Calculated properties

DFT-PBEsol run on Co2 Si2 V1 W1 (Pmc21) finished: calculated bandgap energy = 0.00 eV
DFT (LDA) run on (0001)-oriented α-Ti2O3 surface, 7.0 Å film finished: calculated bandgap energy = 0.00 eV; vs expt.: bulk Ti2O3 (corundum, R-3c): band gap 0.2 eV (optical conductivity)
r²SCAN+SOC run on ordered Zr0.5Ti0.5Se2 (P2/m), two-dimensional (2D) nanosheet, 1 layer finished: calculated bandgap energy = 0.00 eV
HSE06@PBE run on Li2ClBr (P4/mmm), (110) surface, 10.7 Å film finished: calculated bandgap energy = 6.48 eV
HSE06@PBE run on InAlO3 (Cm) finished: calculated bandgap energy = 3.61 eV
DFT-PBEsol run on (11-20)-oriented Ca1 Li4 Mg1 Si2 surface (R3m), 9.0 Å film finished: calculated bandgap energy = 0.19 eV
HSE06@PBE run on Al5 Ga1 N6 (P31m) finished: calculated bandgap energy = 4.95 eV
HSE03 run on Bi2 Ge1 Te4 (R-3m), two-dimensional (2D) nanosheet, 2 layers finished: calculated bandgap energy = 0.87 eV; vs expt.: bulk Bi2 Ge1 Te4 (R-3m): band gap 0.2 eV